First-principles data

Formula, Space group, Case, observed, Theory, Volume [Å³ per atom]
NaAg3Bi2O6, P-6c2, -, -, r2SCAN, 16.7
Pd2Au7P, Amm2, spin-restricted, -, r2SCAN, 16.9
Na3TlAg2O6, C2/m, -, -, r²SCAN+rVV10, 12.8
RbMnF4, R-3, -, "RbMnF4 (P21/c): volume 15.33 Å³/atom (293 K, diffraction)", PBE, 17.9